Formula & Space group & Case & Method & Remark & Result & observed \\
\hline
Bi4Si3O12 & I-43d & - & PBE+D3 & - & optical dielectric constant 4.29 & - \\
monoclinic gallium(III) sulfide & Cc & - & r2SCAN meta-GGA & - & V/N 22 Å3/atom & volume 21.34 Å³/atom (294 K, diffraction) \\
B$_{4}$Cr$_{3}$ & Immm & - & r2SCAN+D4 & - & V/N 8 Å3/atom & volume 8.20 Å³/atom (diffraction) \\
skutterudite rhodium triantimonide & - & - & vdW-DF2 & - & orientation-averaged shear modulus G 41.2 GPa; Young's modulus of a randomly oriented polycrystal 102 GPa; isotropic Poisson ratio ν 0.234; C$_{11}$ 129 GPa; C$_{12}$ 31.4 GPa; C$_{13}$ 31.4 GPa & - \\
Mg$_{3}$N$_{4}$SiSr & I4$_{1}$/a & with r2SCAN cell and atomic positions & r2SCAN0 & - & calculated direct band gap 5.19 eV & - \\
L12 YPt3 & Pm-3m & - & vdW-DF-cx & - & ΔH$_{f}$ -1.0 eV/atom & formation enthalpy -348 kJ/mol (give or take 0.021, by direct synthesis calorimetry) \\
V2AlC MAX phase & P63/mmc & - & r2SCAN+rVV10 & - & longitudinal sound velocity 8.70 km/s; v$_{T}$ 5.31 km/s; Θ$_{D}$ 767 K & longitudinal speed of sound 7.989 km/s (polycrystal, ultrasonic speeds of sound), transverse speed of sound 4.91 km/s (by ultrasonic pulse echo, on a polycrystal), Debye temperature 658 K (polycrystal, calorimetric, low-temperature heat capacity) \\
NiSi$_{3}$Y & Cmmm & - & optB86b-vdW & - & length of lattice vector a 3.927 Å; b 20.961 Å; cell length c 3.944 Å & a = 3.93, b = 21.021, c = 3.96 Å (single crystal, single-crystal X-ray diffraction, on the paper's own axes) \\
spinel CdCr2O4 & Fd-3m & on the r2SCAN+U structure & r2SCAN+U with independent particles and G0W0's gap, where absorption reaches 1 per μm & by direct transitions alone, 0.39 eV above the indirect gap & calculated E$_{g}$ (optical) 3.43 eV & - \\
hexagonal rhenium diboride & - & - & r2SCANh & - & V/N 9 Å3/atom & volume 9.08 Å³/atom (diffraction) \\
infinite-layer LaNiO$_{2}$ & - & - & revPBE+D3 & - & calculated energy gap 0.0 eV & - \\
cubic barium fluoride & - & - & r2SCAN+D3 & - & optical dielectric constant 2.28 & electronic permittivity 2.16 \\